## ScPdCuSn (F-43m)
BLYP results
cell volume per atom: 18.3 Å^3/atom

## AgAsSe (P-3m1)
r2SCAN meta-GGA results
cell volume per atom: 25.8 Å^3/atom

## CaPdGe (P63/mmc)
r2SCAN meta-GGA results
cell volume per atom: 20.9 Å^3/atom

## Cs2ZrCl6 (P-3m1)
r²SCAN+D3(BJ)+SOC results
cell volume per atom: 30.4 Å^3/atom
expt.: Cs2ZrCl6 (Fm-3m): volume = 31.31 Å³/atom (diffraction)

## hexagonal delafossite CuYO2, under biaxial strain of +1.6% in the (10-10) plane
DFT (PBEsol) results
cell volume per atom: 15.3 Å^3/atom

## trigonal BiIn4 (P-3m1)
HISS results
cell volume per atom: 27.7 Å^3/atom

## spinel cadmium gallate (Fd-3m)
r2SCAN meta-GGA results
cell volume per atom: 11.4 Å^3/atom

## hexagonal Ti3Ta3Ge2Si (P-62m)
DFT-LDA results
cell volume per atom: 15.4 Å^3/atom

## TaMoAs2 (Imm2), -2% biaxial strain in the (100) plane
rSCAN results
cell volume per atom: 16.4 Å^3/atom

## tetragonal Sn4AgPd (P4/mmm)
r2SCAN meta-GGA results
cell volume per atom: 24.0 Å^3/atom

## cubic CoTa (Pm-3m)
DFT (PBEsol) results
remark: not the ground state
cell volume per atom: 14.0 Å^3/atom

## tetragonal Pd3Au (I4/mmm)
DFT (PBEsol) results
cell volume per atom: 15.1 Å^3/atom

## trigonal Si2GeSn (P3m1), under biaxial strain of -2% in the (10-10) plane
DFT (PBEsol) results
cell volume per atom: 23.3 Å^3/atom

## tetragonal In2Sn5TiO2 (I4/mmm)
r2SCAN meta-GGA results
cell volume per atom: 23.0 Å^3/atom

## Ta2WAl (P4/mmm)
r2SCAN meta-GGA results
cell volume per atom: 16.8 Å^3/atom

## trigonal BiPtBaO6 (P312), uniaxial strain ε = -1% along [11-20]
MACE-MPA-0 (machine-learned potential) results
cell volume per atom: 17.2 Å^3/atom

## trigonal CsGeAs (P3m1)
DFT (PBEsol) results
cell volume per atom: 30.1 Å^3/atom

## tetragonal Pt4Zr3Sb4 (I-42m)
DFT (PBEsol) results
cell volume per atom: 22.8 Å^3/atom

## CaAu2Ge2 (I4/mmm)
OFR2 results
cell volume per atom: 20.1 Å^3/atom
expt.: volume = 20.08 Å³/atom (diffraction)

## hexagonal GaPt2Mg4Ge (P-6m2)
r²SCAN+SOC results
cell volume per atom: 17.6 Å^3/atom

## tetragonal MnNb4 (I4/m), under biaxial strain of +1% in the (001) plane
r²SCAN+rVV10 results
cell volume per atom: 16.6 Å^3/atom

## trigonal Al2In4P3As3 (P3m1), at p = 4 GPa
r²SCAN+rVV10 results
cell volume per atom: 23.7 Å^3/atom

## orthorhombic Sn2Ag2CaBa (Imm2), under biaxial strain of -2.25% in the (100) plane
r²SCAN+SOC results
cell volume per atom: 26.7 Å^3/atom

## wurtzite indium phosphide (P6_3mc)
Vashishta (force field) results
cell volume per atom: 25.8 Å^3/atom
expt.: InP (F-43m): volume = 25.27 Å³/atom (diffraction)

## tetragonal AgCoTi4 (P4/mmm)
r2SCAN meta-GGA results
cell volume per atom: 15.8 Å^3/atom

## rhombohedral Zn2SSe (R3m)
Stillinger-Weber (force field) results
cell volume per atom: 21.4 Å^3/atom

## monoclinic Ga4Mo2Ti5Hf (C2/m)
SevenNet-0 (machine-learned potential) results
cell volume per atom: 16.4 Å^3/atom

## orthorhombic NiMo (Pmma)
HSE06 hybrid DFT results
cell volume per atom: 12.7 Å^3/atom

## trigonal Cd2MgSSe2 (P3m1)
DFT-LDA results
cell volume per atom: 20.2 Å^3/atom

## Co7In (Fm-3m)
HSEsol results
cell volume per atom: 12.1 Å^3/atom

## CsKO (R3m)
DFT (PBEsol) results
remark: doubtful
cell volume per atom: 30.4 Å^3/atom

## TiNbMoAl (P4mm)
TM results
cell volume per atom: 16.3 Å^3/atom